Computed values

YbI2 (Pnma), on the lattice of EuI2 by MGGAC (remark: 4f levels left out) -> directional harmonic mean hole mass ⟨1/mh*⟩⁻¹ 0.897 m₀
rhombohedral Be4Mg3S3Te4 (R3m) by PBEsol -> directional harmonic mean hole mass ⟨1/mh*⟩⁻¹ 0.446 m₀
rhombohedral indium gallium aluminum phosphide (In3GaAl3P7) (R3m) by PBEsol -> directional harmonic mean hole mass ⟨1/mh*⟩⁻¹ 0.279 m₀
tetragonal Zn4HgSSe4 (I-4m2) by GAM -> directional harmonic mean hole mass ⟨1/mh*⟩⁻¹ 0.222 m₀
orthorhombic intermetallic CsKHgPb (Ama2) by PBEsol -> directional harmonic mean hole mass ⟨1/mh*⟩⁻¹ 0.751 m₀, GH 5.12 GPa, VRH Young's modulus 13.45 GPa, Voigt-Reuss-Hill Poisson ratio ν_VRH 0.313, isotropic aggregate VP 1.810 km/s
SrCaHf2O6 (P4/mmm), on the lattice of SrPbHf2O6 by rev-vdW-DF2 (remark: doubtful) -> directional harmonic mean hole mass ⟨1/mh*⟩⁻¹ 1.267 m₀
triclinic indium hafnium tin oxide (In4Hf2SnO12) (P1) by MGGAC (remark: doubtful) -> directional harmonic mean hole mass ⟨1/mh*⟩⁻¹ 2.783 m₀
rhombohedral magnesium mercury sulfide (MgHg3S4) (R3m) by r2SCAN -> directional harmonic mean hole mass ⟨1/mh*⟩⁻¹ 0.152 m₀
Mg3CdF8 (Cmmm), +3% biaxial strain in the (100) plane by PBEsol (remark: doubtful) -> directional harmonic mean hole mass ⟨1/mh*⟩⁻¹ 1.865 m₀
tetragonal InTlNi4Hf4Sb2 (I-4) by r2SCAN -> directional harmonic mean hole mass ⟨1/mh*⟩⁻¹ 0.518 m₀
triclinic C10H7Br2NO3S (P-1) by rVV10 -> directional harmonic mean hole mass ⟨1/mh*⟩⁻¹ 4.221 m₀
tetragonal SnCdNaKS4 (I-4) by PBEsol -> directional harmonic mean hole mass ⟨1/mh*⟩⁻¹ 0.839 m₀
HfZrMo4O16 (C2), at 10 GPa by PBEsol -> directional harmonic mean hole mass ⟨1/mh*⟩⁻¹ 1.769 m₀
monoclinic AlGa6N2As5 (Cm) by r2SCAN -> directional harmonic mean hole mass ⟨1/mh*⟩⁻¹ 0.127 m₀
delafossite AlCuO2 (R-3m) by LDA -> directional harmonic mean hole mass ⟨1/mh*⟩⁻¹ 2.225 m₀ [measured: hole mass = 0.9 m_e (delafossite 3R, single crystal, in the basal plane, 300 K, ARPES)]
Hg2Mg5S4Se3 (R3m) by MS1 -> directional harmonic mean hole mass ⟨1/mh*⟩⁻¹ 0.312 m₀
rhombohedral indium bismuth selenide (InBiSe2) (R3m) by rVV10 (remark: doubtful: the gap is so narrow that the bands may be inverted) -> directional harmonic mean hole mass ⟨1/mh*⟩⁻¹ 0.127 m₀
trigonal strontium hafnium manganese oxide (Sr3HfMn2O9) (P-3m1) by r2SCAN -> directional harmonic mean hole mass ⟨1/mh*⟩⁻¹ 1.299 m₀, maximum site-projected spin moment 2.731 μB
trigonal magnesium lead chloride (Mg2PbCl6) (P-31m) by r2SCAN (remark: doubtful) -> directional harmonic mean hole mass ⟨1/mh*⟩⁻¹ 1.203 m₀
rhombohedral CuSbSeTe (R-3m) by LDA (remark: doubtful: the gap is so narrow that the bands may be inverted) -> directional harmonic mean hole mass ⟨1/mh*⟩⁻¹ 0.416 m₀
rhombohedral LaGaO3 (R-3c), +1.8% shear strain between [0001] and [1-100] by HSE06 (remark: doubtful) -> directional harmonic mean hole mass ⟨1/mh*⟩⁻¹ 1.352 m₀
cubic calcium zirconium lead oxide (CaZrPb2O6) (F-43m) by LDA (remark: doubtful) -> directional harmonic mean hole mass ⟨1/mh*⟩⁻¹ 1.492 m₀
monoclinic iron niobium sulfide (FeNb2S6) (Cm) by LDA (remark: doubtful) -> directional harmonic mean hole mass ⟨1/mh*⟩⁻¹ 2.113 m₀
orthorhombic Al4CO4 (Cmc21), applied [010]–[100] shear of +6.75% by MGGAC (remark: doubtful) -> directional harmonic mean hole mass ⟨1/mh*⟩⁻¹ 5.112 m₀
C6H8N2O2 (P21/c) by r²SCAN+D4 -> directional harmonic mean hole mass ⟨1/mh*⟩⁻¹ 2.876 m₀
GdSbO4 (I41/a) by PBEsol (remark: doubtful) -> directional harmonic mean hole mass ⟨1/mh*⟩⁻¹ 3.331 m₀
monoclinic Na6AsPS8 (Pm) by r2SCAN (remark: doubtful) -> directional harmonic mean hole mass ⟨1/mh*⟩⁻¹ 4.710 m₀
trigonal Sn4TeS7 (P3m1), ε_biax = +1.5% in the (0001) plane by rVV10 (remark: doubtful) -> directional harmonic mean hole mass ⟨1/mh*⟩⁻¹ 0.990 m₀
orthorhombic Ga4BAs2Sb3 (Imm2) by r2SCAN -> directional harmonic mean hole mass ⟨1/mh*⟩⁻¹ 0.092 m₀
rhombohedral Sr2AsBr (R-3m) by PBEsol -> directional harmonic mean hole mass ⟨1/mh*⟩⁻¹ 0.543 m₀, GH 18.71 GPa, VRH Young's modulus 46.60 GPa, second-order elastic constant C11 62.48 GPa, second-order elastic constant C12 18.79 GPa
trigonal AlGa7Te2Se6 (P3m1), uniaxial ε_[1-100] = +2%, ε⊥ = 0 by rev-vdW-DF2 -> directional harmonic mean hole mass ⟨1/mh*⟩⁻¹ 0.150 m₀, strain-induced change in total energy 2.272 meV atom⁻¹, uniaxial stress σ (positive in tension) 1.611 GPa
triclinic C8H16N2O8S2 (P-1), uniaxial ε_[001] = -1.5%, ε⊥ = 0 by HSE06+D3 (remark: doubtful) -> directional harmonic mean hole mass ⟨1/mh*⟩⁻¹ 8.085 m₀